DFT results

hexagonal close-packed Re, at a pressure of 8 GPa | PBE | cell volume per atom: 14.6 Å³/atom; vs lab value: Re (P63/mmc) at ambient pressure: volume 14.71 Å³/atom (diffraction)